Simulation summary

1. In₆P₂As₃Sb [P1]: PBEsol0 (remark: doubtful) calculated widest gap in the density of states around E_F 0.808 eV, calculated highest occupied to lowest unoccupied eigenvalue gap 0.808 eV
2. Ba₂MnAs₂O₈ [P-1]: PBEsol (remark: doubtful) calculated widest gap in the density of states around E_F 1.249 eV
3. ordered Mg₀.₅Zn₀.₅O [Pmm2]: HSE06 calculated widest gap in the density of states around E_F 3.419 eV, calculated highest occupied to lowest unoccupied eigenvalue gap 3.419 eV; vs experimental value: Mg0.5Zn0.5O (alloy): band gap = 4.5 eV (film, metastable solid solution)
4. ordered ZnSe₀.₂₅Te₀.₇₅ [Pmm2], neutral tellurium monovacancy (VTe) (site 2 of 2), supercell size: 32 atoms: HLE17 calculated widest gap in the density of states around E_F 1.813 eV, calculated highest occupied to lowest unoccupied eigenvalue gap 1.813 eV
5. H₄CdCN₂OCl₂ [P-1]: N12 calculated widest gap in the density of states around E_F 3.837 eV, calculated highest occupied to lowest unoccupied eigenvalue gap 3.837 eV
6. AgCd₂AlO₄ (silver cadmium aluminum oxide) [I-42m]: HSE06 calculated widest gap in the density of states around E_F 1.371 eV, calculated highest occupied to lowest unoccupied eigenvalue gap 1.371 eV
7. BaMgAsH [P4/nmm], neutral hydrogen monovacancy (VH), supercell size: 32 atoms: HSE06 calculated widest gap in the density of states around E_F 1.430 eV, calculated highest occupied to lowest unoccupied eigenvalue gap 0.319 eV, total spin moment m_s of the cell 1 Bohr magnetons, highest spin magnetic moment among all atomic sites 0.029 Bohr magnetons
8. Sn₂Ge₃Si₇ [Pm]: HSE06 calculated widest gap in the density of states around E_F 0.911 eV, calculated highest occupied to lowest unoccupied eigenvalue gap 0.911 eV
9. ordered Ca₂NBr₀.₅I₀.₅ [R-3m], chlorine substituting for bromine (ClBr), 1 of 4 replaced: r2SCANh calculated widest gap in the density of states around E_F 3.391 eV, calculated highest occupied to lowest unoccupied eigenvalue gap 3.391 eV
10. ordered In₀.₆₂₅Ga₀.₃₇₅P [Cm], lead substituting for indium (PbIn) (site 3 of 5), 1 of 15 replaced: r2SCAN calculated widest gap in the density of states around E_F 0.719 eV, calculated highest occupied to lowest unoccupied eigenvalue gap 0.000 eV
11. MgPbSSe [P-6m2], under +1.6% of biaxial strain in the (0001) plane (on the ordered crystal's own axes): r2SCAN calculated widest gap in the density of states around E_F 1.110 eV, calculated highest occupied to lowest unoccupied eigenvalue gap 1.110 eV
12. Cd₅ZnO₆ (cadmium zinc oxide) [C2/m]: HSE06 calculated widest gap in the density of states around E_F 1.048 eV, calculated highest occupied to lowest unoccupied eigenvalue gap 1.048 eV; vs experimental value: Cd5ZnO6 (alloy, Fm-3m): band gap = 1.09 eV (film, ARPES)
13. sphalerite (zinc sulfide), cobalt substituting for zinc (CoZn), x_Co = 6.25%: HSE06 calculated widest gap in the density of states around E_F 3.253 eV, calculated highest occupied to lowest unoccupied eigenvalue gap 3.253 eV, total spin moment m_s of the cell 3 Bohr magnetons, highest spin magnetic moment among all atomic sites 2.590 Bohr magnetons; vs experimental value: undoped ZnS (β, F-43m): band gap = 3.54 eV (300 K)
14. NaSeAsS [Cc]: HSE12 calculated widest gap in the density of states around E_F 2.026 eV, calculated highest occupied to lowest unoccupied eigenvalue gap 2.026 eV
15. molybdenum trioxide-II [P2₁/m], zinc substituting for molybdenum (ZnMo), x_Zn = 12.5%: GW (G0W0@r2SCAN) calculated widest gap in the density of states around E_F 1.360 eV, calculated highest occupied to lowest unoccupied eigenvalue gap 1.055 eV; vs experimental value: undoped MoO3 (orthorhombic layered, Pnma): band gap = 3.0 eV
16. LaAuOS [Cmme], nitrogen substituting for oxygen (NO), 1 of 8 replaced: HSE06 calculated widest gap in the density of states around E_F 1.523 eV, calculated highest occupied to lowest unoccupied eigenvalue gap 0.000 eV
17. ordered Hf₀.₈Zr₀.₂SSe [Cm]: HSE06+D3(BJ) calculated widest gap in the density of states around E_F 1.199 eV, calculated highest occupied to lowest unoccupied eigenvalue gap 1.199 eV
18. ZnMoO4 [P2/c]: PBE0-1/3 calculated widest gap in the density of states around E_F 5.055 eV, calculated highest occupied to lowest unoccupied eigenvalue gap 5.055 eV; vs experimental value: band gap = 3.17 eV (powder, diffuse reflectance)
19. C₂NH₈Br [P2₁/m]: r2SCAN+D3(BJ) calculated widest gap in the density of states around E_F 5.538 eV, calculated highest occupied to lowest unoccupied eigenvalue gap 5.538 eV
20. Ti₅Pt₃Ni₂Ge₅ (titanium platinum nickel germanide) [C2], indium substituting for germanium (InGe) (site 1 of 3), 1 of 10 replaced: optB88-vdW calculated widest gap in the density of states around E_F 0.641 eV, calculated highest occupied to lowest unoccupied eigenvalue gap 0.000 eV
21. wurtzite-stannite copper zinc silicon sulfide: PBE0 calculated widest gap in the density of states around E_F 3.375 eV, calculated highest occupied to lowest unoccupied eigenvalue gap 3.375 eV; vs experimental value: band gap = 2.94 eV (orthorhombic, wurtzite-derived)
22. MgZn2S3 [P31m], neutral S-on-Zn antisite (site 2 of 2), 36-atom cell: HSE06 calculated widest gap in the density of states around E_F 2.397 eV, calculated highest occupied to lowest unoccupied eigenvalue gap 2.397 eV
23. c-boron arsenide, gallium substituting for boron (GaB), 1 of 16 replaced: HSE06 calculated widest gap in the density of states around E_F 1.781 eV, calculated highest occupied to lowest unoccupied eigenvalue gap 1.781 eV; vs experimental value: undoped BAs (cubic (zinc blende), F-43m): band gap = 1.82 eV (single crystal, 300 K, UV-visible absorption)
24. LaNiO₆At [P312]: SCAN0 (remark: doubtful) calculated widest gap in the density of states around E_F 2.201 eV
25. CaO [P63/mmc], P substituting for O, 1 in 16: r2SCAN calculated widest gap in the density of states around E_F 1.692 eV, calculated highest occupied to lowest unoccupied eigenvalue gap 0.706 eV; vs experimental value: undoped CaO (NaCl type, Fm-3m): band gap = 7.0 eV (approximate value)
26. ordered AlAs₀.₈₇₅Sb₀.₁₂₅ [Cm], lead substituting for aluminum (PbAl) (site 5 of 8), 1 of 16 replaced: HSE06 (remark: doubtful: the k-mesh, or the interpolation on it, may be too coarse) calculated widest gap in the density of states around E_F 0.657 eV, total spin moment m_s of the cell 0.000 Bohr magnetons, highest spin magnetic moment among all atomic sites 0.000 Bohr magnetons
27. calcium peroxide (CaO₂) [C2/c]: SOGGA calculated widest gap in the density of states around E_F 2.972 eV, calculated highest occupied to lowest unoccupied eigenvalue gap 2.972 eV
28. ordered In₀.₆₂₅Al₀.₃₇₅As [Pm], neutral aluminum monovacancy (VAl) (site 3 of 3), supercell size: 32 atoms: TASK calculated widest gap in the density of states around E_F 1.352 eV, calculated highest occupied to lowest unoccupied eigenvalue gap 0.000 eV
29. ordered CdS₀.₂₅Te₀.₇₅ [R3m], neutral cadmium monovacancy (VCd) (site 3 of 4), supercell size: 32 atoms: HSE06 (remark: doubtful: the run may have ended in a false, metastable or unconverged electronic or spin state) calculated widest gap in the density of states around E_F 1.585 eV, calculated highest occupied to lowest unoccupied eigenvalue gap 0.000 eV
30. Pb6STe5 [P-1], neutral S-on-Te antisite (site 3 of 3), 24-atom cell: HSE06 calculated widest gap in the density of states around E_F 1.181 eV, calculated highest occupied to lowest unoccupied eigenvalue gap 1.181 eV
31. vysotskite (PdS) [P42/m], Cd substituting for Pd (site 2 of 3), 1 in 16: PBE0 calculated widest gap in the density of states around E_F 1.522 eV, calculated highest occupied to lowest unoccupied eigenvalue gap 1.522 eV; vs experimental value: undoped PdS (P42/m): band gap = 1.6 eV
32. NiGa2O4 [Imma], N substituting for O (next to 3 Ga and 1 Ni), 1 in 16: r2SCAN (remark: not the ground state) calculated widest gap in the density of states around E_F 0.537 eV, calculated highest occupied to lowest unoccupied eigenvalue gap 0.474 eV; vs experimental value: NiGa2O4 (alloy, Fd-3m): band gap = 3.8 eV (film, spectroscopic ellipsometry)